Calculated properties

With r2SCAN+rVV10 shifted to the HSE06 gap, we obtain for As1 Br5 F6 (space group C2/c) a static index of refraction (electronic only) of 1.80, an optical dielectric constant of 3.23, a n(589 nm) of 1.90, a long-wavelength Δn of 0.553, a birefringence at 589 nm of 0.697 and a direct absorption onset at α = 1 μm⁻¹ of 3.00 eV.
Calculations on Ba2CuO2Br (space group R-3m) with r2SCAN+rVV10 shifted to the HSE06 gap yield a static index of refraction (electronic only) of 1.86, an optical dielectric constant of 3.47, a n(589 nm) of 1.91, a long-wavelength Δn of 0.060, a birefringence at 589 nm of 0.076 and an Abbe number of 22.
With r2SCAN shifted to the HSE06 gap, we obtain for tetragonal SrHfO3 (space group I4/mcm) a static index of refraction (electronic only) of 1.96, an optical dielectric constant of 3.82, a n(589 nm) of 1.99, a long-wavelength Δn of 0.020, a birefringence at 589 nm of 0.021 and an Abbe number of 44.
Calculations on N2 Sr2 Zn1 (space group I4/mmm) with r2SCAN shifted to the HSE06 gap yield a static index of refraction (electronic only) of 2.36, an optical dielectric constant of 5.59, a n(589 nm) of 2.69, a long-wavelength Δn of 0.540, a birefringence at 589 nm of 0.972 and a direct absorption onset at α = 1 μm⁻¹ of 2.24 eV.
Calculations on C4 Cd3 O12 Tl1 (space group R32) with r2SCAN shifted to the HSE06 gap yield a static index of refraction (electronic only) of 2.19, an optical dielectric constant of 4.81, a n(589 nm) of 1.87, a long-wavelength Δn of 0.386, a birefringence at 589 nm of 0.193 and a direct absorption onset at α = 1 μm⁻¹ of 1.22 eV.
With r2SCAN shifted to the HSE06 gap, we obtain for Na1 P5 (space group Pnma) a static index of refraction (electronic only) of 2.93, an optical dielectric constant of 8.60, a n(589 nm) of 3.37, a long-wavelength Δn of 0.236, a birefringence at 589 nm of 0.320 and a direct absorption onset at α = 1 μm⁻¹ of 2.28 eV.
Calculations on O8 Ra1 Si2 U1 (space group Cmcm) with r2SCAN shifted to the HSE06 gap yield a static index of refraction (electronic only) of 1.73, an optical dielectric constant of 3.01, a n(589 nm) of 1.76, a long-wavelength Δn of 0.093, a birefringence at 589 nm of 0.093 and an Abbe number of 48.
Calculations on Li3 Nd1 Se6 Tb2 (space group C2/m) with r2SCAN shifted to the HSE06 gap yield a static index of refraction (electronic only) of 2.48, an optical dielectric constant of 6.16, a n(589 nm) of 2.67, a long-wavelength Δn of 0.111, a birefringence at 589 nm of 0.150 and a direct absorption onset at α = 1 μm⁻¹ of 3.31 eV.
With r2SCAN+U shifted to the HSE06 gap, we obtain for Ag2 Fe1 O4 Sc1 (space group P-3m1) a static index of refraction (electronic only) of 2.35, an optical dielectric constant of 5.51, a n(589 nm) of 2.50, a long-wavelength Δn of 0.118, a birefringence at 589 nm of 0.169 and an Abbe number of 9.7.
Calculations on Co1 Ga1 La2 O6 (space group R-3) with r2SCAN+U shifted to the HSE06 gap yield a static index of refraction (electronic only) of 2.21, an optical dielectric constant of 4.90, a n(589 nm) of 2.28, a long-wavelength Δn of 0.039, a birefringence at 589 nm of 0.042 and an Abbe number of 25.
Calculations on Cs1 F6 K2 Rb3 (space group C2/m) with r2SCAN shifted to the HSE06 gap yield a static index of refraction (electronic only) of 1.44, an optical dielectric constant of 2.08, a n(589 nm) of 1.45, a long-wavelength Δn of 0.001, a birefringence at 589 nm of 0.001 and an Abbe number of 89.
Calculations on Al2 Na2 S1 Se3 (space group C2) with r2SCAN+rVV10 shifted to the HSE06 gap yield a static index of refraction (electronic only) of 2.11, an optical dielectric constant of 4.43, a n(589 nm) of 2.19, a long-wavelength Δn of 0.055, a birefringence at 589 nm of 0.057 and an Abbe number of 19.
With r2SCAN shifted to the HSE06 gap, we obtain for Ag1 Cu1 Se3 Zr1 (space group Cmcm) a static index of refraction (electronic only) of 3.50, an optical dielectric constant of 12.2, a n(589 nm) of 4.40, a long-wavelength Δn of 0.447, a birefringence at 589 nm of 1.251 and a direct absorption onset at α = 1 μm⁻¹ of 0.96 eV.
Calculations on Ba1 H2 Se1 Sr1 (space group Cmcm) with r2SCAN shifted to the HSE06 gap yield a static index of refraction (electronic only) of 2.05, an optical dielectric constant of 4.19, a n(589 nm) of 2.14, a long-wavelength Δn of 0.047, a birefringence at 589 nm of 0.054 and an Abbe number of 16.
Calculations on Ca3 Co4 O9 (space group P1) with r2SCAN+U shifted to the HSE06 gap yield a static index of refraction (electronic only) of 2.03, an optical dielectric constant of 4.11, a n(589 nm) of 2.13, a long-wavelength Δn of 0.094, a birefringence at 589 nm of 0.091 and an Abbe number of 11.
Calculations on Ca3La4O9 (space group R3) with r2SCAN shifted to the HSE06 gap yield a static index of refraction (electronic only) of 1.90, an optical dielectric constant of 3.61, a n(589 nm) of 1.94, a long-wavelength Δn of 0.028, a birefringence at 589 nm of 0.030 and an Abbe number of 37.
Calculations on C5H5N2NaO4 (space group P-1) with r2SCAN+rVV10 shifted to the HSE06 gap yield a static index of refraction (electronic only) of 1.91, an optical dielectric constant of 3.66, a n(589 nm) of 2.12, a long-wavelength Δn of 0.856, a birefringence at 589 nm of 1.262 and a direct absorption onset at α = 1 μm⁻¹ of 3.09 eV.
With r2SCAN shifted to the HSE06 gap, we obtain for TlNpMoO6 (space group P-31c) a static index of refraction (electronic only) of 2.17, an optical dielectric constant of 4.70, a n(589 nm) of 2.29, a long-wavelength Δn of 0.245, a birefringence at 589 nm of 0.341 and a direct absorption onset at α = 1 μm⁻¹ of 2.62 eV.
With r2SCAN shifted to the HSE06 gap, we obtain for Na1 S6 Ta1 (space group Cc) a static index of refraction (electronic only) of 2.52, an optical dielectric constant of 6.34, a n(589 nm) of 2.70, a long-wavelength Δn of 0.167, a birefringence at 589 nm of 0.173 and an Abbe number of 9.6.
Calculations on Br6 Cd1 In2 Pb1 (space group P4mm) with r2SCAN+rVV10 shifted to the HSE06 gap yield a static index of refraction (electronic only) of 2.11, an optical dielectric constant of 4.45, a n(589 nm) of 2.23, a long-wavelength Δn of 0.008, a birefringence at 589 nm of 0.002 and an Abbe number of 12.
Calculations on zircon-type SmAsO4 with r2SCAN shifted to the HSE06 gap yield a static index of refraction (electronic only) of 1.79, an optical dielectric constant of 3.21, a n(589 nm) of 1.81, a long-wavelength Δn of 0.084, a birefringence at 589 nm of 0.087 and an Abbe number of 56.
Calculations on O2 Si1 (space group Cmce) with r2SCAN shifted to the HSE06 gap yield a static index of refraction (electronic only) of 1.40, an optical dielectric constant of 1.96, a n(589 nm) of 1.41, a long-wavelength Δn of 0.003, a birefringence at 589 nm of 0.003 and an Abbe number of 88. As measured, O2 Si1 (amorphous) has an electronic permittivity of 2.15 (high-frequency dielectric constant). As measured, O2 Si1 (phase not stated) has a size of the birefringence of 0.009. As measured, O2 Si1 (quartz, P3121) has a refractive index of 1.553 (at 589.3 nm, 293 K).
With r2SCAN+U shifted to the HSE06 gap, we obtain for Ba1 F8 Ni2 (space group C2) a static index of refraction (electronic only) of 1.70, an optical dielectric constant of 2.90, a n(589 nm) of 1.78, a long-wavelength Δn of 0.128, a birefringence at 589 nm of 0.124 and an Abbe number of 8.7.
With r2SCAN+U shifted to the HSE06 gap, we obtain for ScCrF5 (space group P21/c) a static index of refraction (electronic only) of 1.48, an optical dielectric constant of 2.18, a n(589 nm) of 1.49, a long-wavelength Δn of 0.022, a birefringence at 589 nm of 0.024 and an Abbe number of 57.
Calculations on Cs2 F6 Na1 Ti1 (space group C2/m) with r2SCAN+U shifted to the HSE06 gap yield a static index of refraction (electronic only) of 1.51, an optical dielectric constant of 2.28, a n(589 nm) of 1.52, a long-wavelength Δn of 0.002, a birefringence at 589 nm of 0.002 and an Abbe number of 76.
With r2SCAN+rVV10 shifted to the HSE06 gap, we obtain for C18H20CdN6O8 (space group P-1) a static index of refraction (electronic only) of 1.81, an optical dielectric constant of 3.27, a n(589 nm) of 1.86, a long-wavelength Δn of 0.478, a birefringence at 589 nm of 0.560 and an Abbe number of 19.
Calculations on CoC4O4·6H2O (space group P2_1/c) with r2SCAN+U+rVV10 shifted to the HSE06 gap yield a static index of refraction (electronic only) of 1.64, an optical dielectric constant of 2.70, a n(589 nm) of 1.67, a long-wavelength Δn of 0.221, a birefringence at 589 nm of 0.247 and an Abbe number of 32.
With r2SCAN shifted to the HSE06 gap, we obtain for Ba3SrSi8O8N8 (space group P1) a static index of refraction (electronic only) of 1.82, an optical dielectric constant of 3.32, a n(589 nm) of 1.84, a long-wavelength Δn of 0.032, a birefringence at 589 nm of 0.034 and an Abbe number of 54.
Calculations on Ag2 Ba1 H6 Sr1 (space group C2/c) with r2SCAN shifted to the HSE06 gap yield a static index of refraction (electronic only) of 2.33, an optical dielectric constant of 5.43, a n(589 nm) of 2.58, a long-wavelength Δn of 0.185, a birefringence at 589 nm of 0.600 and a direct absorption onset at α = 1 μm⁻¹ of 1.50 eV.
Calculations on Bi1 Ga1 Te1 (space group Cm) with r2SCAN shifted to the HSE06 gap + spin-orbit coupling yield a static index of refraction (electronic only) of 3.37, an optical dielectric constant of 11.4, a n(589 nm) of 3.77, a long-wavelength Δn of 0.500, a birefringence at 589 nm of 0.142 and a direct absorption onset at α = 1 μm⁻¹ of 0.91 eV.
Calculations on Sb2 Te3 (space group C2/m) with r2SCAN+rVV10 shifted to the HSE06 gap yield a static index of refraction (electronic only) of 5.14, an optical dielectric constant of 26.4, a n(589 nm) of 5.20, a long-wavelength Δn of 1.199, a birefringence at 589 nm of 3.172 and a direct absorption onset at α = 1 μm⁻¹ of 0.70 eV. Measurements on Sb2 Te3 (R-3m) find an electronic permittivity of 51 (in the basal plane). Measurements on Sb2 Te3 (trigonal, R-3m) find a refractive index of 9.
Calculations on rutile-type MgH2 with r2SCAN shifted to the HSE06 gap yield a static index of refraction (electronic only) of 1.85, an optical dielectric constant of 3.41, a n(589 nm) of 1.89, a long-wavelength Δn of 0.010, a birefringence at 589 nm of 0.010 and an Abbe number of 25. In experiments on MgH2 (P42/mnm), the refractive index is 1.95 (alpha, rutile type, at 589.3 nm, in the basal plane, optical measurement).